As measured, MnCr2S4 (Fd-3m) has a volume of 18.45 Å³/atom (diffraction). Calculations on spinel manganese thiochromite with PBE (remark: not the ground state) yield a volume of 18.5 A^3/atom. Calculations on tetragonal Ba₂ZrPbO₆ (space group P4/mmm, #123) with PBE yield an elastic stiffness constant C33 of 237.1 GPa and an elastic stiffness constant C44 of 70.00 GPa. Calculations on rhombohedral ScGa₂AlO₆ (space group R3, #146) with PBEsol yield a hole effective mass m_h* harmonically averaged over directions of 2.173 m0. Measurements on Li2VF6 (P42/mnm) find a = 4.6, c = 8.966 Å (powder X-ray diffraction). With PBE+U, we obtain for tetragonal Li₂VF₆ (space group P4₂/mnm, #136) a lattice constant a of 4.667 Å and a c of 9.115 Å. Calculations on hexagonal LaNi₃B₂ (space group P6/mmm, #191) with r2SCAN yield a volume of 11.7 A^3/atom. With LDA, we obtain for cubic LaIn₃ (space group Pm3̄m, #221) a volume of 25.2 A^3/atom. With r2SCAN, we obtain for trigonal MnFe₅Se₆ (space group P3̄m1, #164) ((0001) biaxial strain, ε = +2.4%) a calculated VBM–CBM gap of 0.00 eV. With PBE, we obtain for orthorhombic FeCoF₄ (space group Cmmm, #65) a first-shell Fe bond distance (max.) of 2.112 Å.